Calculated properties

Q: What does DFT-PBE give for the (1 0 0) surface of titanium platinum germanide TiPtGe2 [Pmn21, #31] (7.4 Å film)?
A: The work function is 4.38 eV.

Q: What does DFT-PBEsol give for the L12 Fe3Ge (1 1 1) surface (6.2 Å film)?
A: The work function is 4.85 eV.

Q: What does PBE+D3 give for a 2D sheet of copper tin oxide CuSnO2 [P4mm, #99] (2 layers) (remark: doubtful)?
A: The work function is 5.16 eV.

Task: estimate the DFT-PBEsol result for the 211 MAX phase Zr2CAl (10-10) surface (8.5 Å film).
Answer: work function 3.83 eV

Q: What does DFT-PBE give for the (1 0 0) surface of lanthanum ruthenium phosphide LaRu2P2 [I4/mmm, #139] (8.1 Å film)?
A: The work function is 4.08 eV.

Q: What does vdW-DF-C09 give for the (11-20) surface of hafnium molybdenum nitride HfMoN2 [P-6m2, #187] (8.9 Å film)?
A: The work function is 3.75 eV.

Q: What does RPBE give for the B1 HfC (0 0 1) surface (18.6 Å film)?
A: The work function is 3.97 eV.
In experiments on HfC (Fm-3m), the work function is 3.47 eV (298 K).

Task: estimate the PBE+rVV10L result for a 2D sheet of niobium molybdenum selenide NbMoSe4 [Pmma, #51] (1 layer).
Answer: work function 5.50 eV

Task: estimate the DFT-PBEsol result for the (1 0 0) surface of potassium nickel selenide KNi2Se2 [I4/mmm, #139] (3.9 Å film).
Answer: work function 4.40 eV

Task: estimate the DFT-r2SCAN result for the α-Hf (10-10) surface (11.0 Å film).
Answer: work function 3.92 eV
In experiments on Hf (hcp, P63/mmc), the work function is 3.9 eV (photoemission).

Q: What does DFT-PBEsol give for a thin (110)-oriented layer of zirconium carbide ZrC (about 8 Å thick, with Nb for the outermost Zr)?
A: The work function is 4.29 eV.

Q: What does DFT-PBE give for a 2D sheet of HfTaS2Te2 [P2/m, #10] (2 layers)?
A: The work function is 4.66 eV.

Q: What does DFT-PBE give for the intermetallic NiAl (0 0 1) surface [P213, #198] (6.9 Å film)?
A: The work function is 4.41 eV.
Measurements on NiAl (CsCl structure (B2), Pm-3m) find a work function of 4.81 eV ((110) face, photoemission low-energy cutoff).

Task: estimate the DFT-PBEsol result for the WGeSi (1 1 0) surface [I4mm, #107] (9.2 Å film).
Answer: work function 4.44 eV

Q: What does DFT-PBE give for the In2CO (11-20) surface [P3m1, #156] (5.6 Å film) (remark: doubtful)?
A: The work function is 4.70 eV.

Q: What does DFT-r2SCAN give for the (100) surface of TaRuN [P4/nmm] (6.0 Å film)?
A: The work function is 4.24 eV.

Task: estimate the MS2 result for the intermetallic Au3Bi (1 0 0) surface [Pmmn, #59] (4.6 Å film).
Answer: work function 5.12 eV

Q: What does DFT-PBEsol give for the intermetallic ZrOs2 (10-10) surface [P63/mmc, #194] (4.5 Å film)?
A: The work function is 4.01 eV.

Q: What does RPBE give for the intermetallic Ir2Al9 (0 0 1) surface [P21/c, #14] (13.1 Å film)?
A: The work function is 4.25 eV.

Q: What does BLYP give for a thin (111)-oriented layer of Rb2SbCl6 (about 12 Å thick)?
A: The work function is 5.07 eV.

Task: estimate the r2SCAN+rVV10 result for the (110) surface of Ru2CoNi [Pmmm] (6.3 Å film) (remark: doubtful).
Answer: work function 5.11 eV

Q: What does DFT-PBEsol give for the intermetallic PdAg2 (1 0 0) surface [C2/m, #12] (9.2 Å film)?
A: The work function is 4.81 eV.

Task: estimate the DFT-r2SCAN result for the (110) surface of RuCoPtNi [P4mm] (3.7 Å film) (remark: doubtful).
Answer: work function 5.00 eV

Task: estimate the DFT-r2SCAN result for a (11-20) film of LuLa (about 11 Å thick, with Ca for the outermost La).
Answer: work function 2.78 eV

Task: estimate the DFT-PBEsol result for Bi substituting for Se (site 1 of 3) in a sheet of PdTa2S3Se3 (1 in 9) (remark: doubtful).
Answer: work function 5.34 eV

Q: What does DFT-PBEsol give for the (1 1 0) surface of galena (PbS) [Fm-3m, #225] (10.6 Å film)?
A: The work function is 4.41 eV.
When PbS (Fm-3m) is measured, the work function is 4.8 eV.

Task: estimate the vdW-DF-C09 result for the (1 0 0) surface of lanthanum rhodium germanide LaRhGe3 [I4mm, #107] (4.4 Å film).
Answer: work function 4.08 eV

Q: What does DFT-r2SCAN give for the (1 1 0) surface of calcium boride CaB6 [Pm-3m, #221] (8.8 Å film)?
A: The work function is 5.15 eV.
In the lab, CaB6 (Pm-3m) shows a work function of 2.86 eV (Richardson constant 2.6 A/cm2K2).

Task: estimate the DFT (LDA) result for the rock-salt TiN (1 1 0) surface (7.5 Å film).
Answer: work function 3.14 eV
Experiment gives TiN (Fm-3m) a work function of 3.74 eV.

Task: estimate the DFT (LDA) result for a 2D sheet of molybdenum selenide MoSe2 [P21/m, #11] (2 layers).
Answer: work function 5.14 eV
When MoSe2 (hexagonal monolayer, P63/mmc) is measured, the work function is 4.27 eV (monolayer, 300 K, UPS secondary electron onset).

Task: estimate the DFT-PBE result for the Sn4C3Ge (11-20) surface [P3m1, #156] (5.6 Å film).
Answer: work function 4.44 eV

Q: What does PBE+D3(BJ) give for a 2D sheet of ordered Zr0.5Ti0.5Br [P3m1, #156] (1 layer) (remark: doubtful)?
A: The work function is 4.11 eV.